Simulation summary

crystal & symmetry & system & experimental value & method & remark & result \\
\hline
Pt$_{3}$B$_{2}$ & R$\bar{3}$c & (10$\bar{1}$0) surface, 5.1 Å thick film & - & MGGAC & - & theoretical VBM–CBM gap 0.00 eV \\
Cs$_{2}$NaLaBr$_{5}$Cl & I4mm & - & - & SevenNet-l3i5+D3(BJ) (machine-learned potential) & - & largest normal-mode wavenumber at the simulation cell's Brillouin-zone center 245.9 1/cm \\
VPt$_{3}$ & Pm$\bar{3}$m & arsenic dopant on a vanadium site, doped with 12.5% arsenic & - & PBEsol+DMFT & - & maximum dynamically screened moment of a d shell in the paramagnetic state 1.404 μB; largest unscreened (instantaneous) d-shell local moment 2.242 μB \\
Ag$_{3}$Te$_{2}$ & P$\bar{4}$2$_{1}$m & (101) surface, 8.3 Å thick film & - & GGA-PBEsol & - & WF 5.18 eV \\
CoTcCl$_{6}$ & P$\bar{3}$1m & neutral technetium on the chlorine site, 24-atom supercell, referenced to the pure elements & - & rVV10 & doubtful: the cell isn't fully relaxed & defect formation energy 3.72 eV \\
bowieite (Rh$_{2}$S$_{3}$) & - & (010) surface, 11.9 Å thick film & bulk Rh2S3 (Pbcn): band gap = 0.8 eV (300 K, thermal activation) & HISS & - & theoretical E$_{g}$ (direct) 0.971 eV \\
PdWP2 & P63/mmc & Bi substituting for P, 1 in 16 & - & r²SCAN & - & substitutional energy 2.55 eV \\
MnCr$_{2}$GeSe$_{6}$ & R3 & - & - & optPBE-vdW & - & DOS within ~0.4 eV of E$_{F}$ 0.369 states/eV per atom; degree of spin polarisation around E$_{F}$ 50.75 %; maximum local spin moment 3.552 μB \\
B2 PdAl & Pm$\bar{3}$m & vanadium dopant on an aluminum site, substitution level 1/16 & - & r²SCAN & - & DOS within ~0.4 eV of E$_{F}$ 0.373 states/eV per atom; degree of spin polarisation around E$_{F}$ 14.50 %; net spin magnetisation per cell 3.391 μB; maximum local spin moment 2.553 μB \\
Ba$_{4}$Cd$_{4}$P$_{4}$BrCl$_{3}$ & R3m & - & - & PET-MAD-S 1.6+D3(BJ) (machine-learned potential) & - & C$_{44}$ 2.86 GPa; largest normal-mode wavenumber at the simulation cell's Brillouin-zone center 288.0 1/cm; mixing enthalpy with respect to R3m BaCdPCl and R3m BaCdPBr 1.172 meV/atom; Voigt-Reuss-Hill Poisson ratio ν$_{VRH}$ 0.363 \\
MgNi2Si2 & I4/mmm & In substituting for Si, 1 in 10 & - & r²SCAN & - & lattice parameter along the a axis 3.835 Å; unit-cell edge length c 9.726 Å; mean dopant–neighbour distance over the 5 closest atoms 2.523 Å; ΔV$_{atom}$/V$_{atom}$ 3.431 % \\
InAl$_{3}$B$_{2}$P$_{6}$ & P1 & tin dopant on an indium site, substitution level 1/4 & - & r²SCAN & - & substitutional energy 1.21 eV \\
Cd3Zn2Te5 & Cm & - & - & r²SCAN & - & E$_{form}$ -0.56 eV atom⁻¹ \\
Nb$_{3}$MoRu$_{2}$ & - & (010) slab, ≈13-Å-thick layer, film plane {110} in the underlying cubic frame & - & GGA-PBEsol & - & lattice parameter along the a axis 3.171 Å; lattice constant b 4.445 Å; mean NN distance 2.678 Å; height difference Δz between the highest and lowest atoms 11.18 Å \\
SrZnSi & P6$_{3}$/mmc & germanium dopant on a silicon site, substitution level 1/8 & - & HSE12s & - & DOS within ~0.4 eV of E$_{F}$ 0.169 states/eV per atom \\
NaLi2Sb & Fm-3m & neutral Li-on-Sb antisite, 32-atom cell & - & MS0 & doubtful & net spin magnetisation per cell 2 μB \\
KCrC$_{4}$H$_{4}$O$_{10}$ & C2/m & neutral vacant oxygen site (site 1 of 3), periodic cell with 40 atoms & - & r2SCAN+rVV10 & - & net spin magnetisation per cell 6 μB; maximum local spin moment 2.540 μB \\
MoAl$_{4}$ & I4/m & (100) surface, 16.4 Å thick film & - & HISS & - & theoretical VBM–CBM gap 0.00 eV \\
LaRuIrP$_{2}$ & P4/nmm & - & - & HSE06 & - & DOS within ~0.2 eV of E$_{F}$ 0.249 states/eV per atom \\
PdAu$_{4}$In & P$\bar{1}$ & - & - & SCAN+rVV10 & - & DOS within ~0.4 eV of E$_{F}$ 0.320 states/eV per atom \\
La$_{6}$In$_{2}$CO & Fm$\bar{3}$m & scandium dopant on an indium site, substitution level 1/8 & - & r²SCAN & doubtful & substitutional energy 2.76 eV \\
Au$_{5}$Ga$_{2}$SnPb & Cm & - & - & GGA-PBEsol & - & V/N 20.2 Å³ per atom \\
UNiB$_{4}$ & I4/mmm & phosphorus dopant on a boron site (3-fold site), substitution level 1/32 & - & GGA-PBEsol & - & DOS within ~0.4 eV of E$_{F}$ 0.953 states/eV per atom; degree of spin polarisation around E$_{F}$ 27.55 %; net spin magnetisation per cell 8.07 μB; maximum local spin moment 0.946 μB \\
Mo$_{3}$S$_{5}$Te & - & neutral vacant sulfur site (site 4 of 5) in a sheet, 27-atom supercell, referenced to the pure elements & - & SevenNet-l3i5 (machine-learned potential) & - & defect formation energy 2.26 eV \\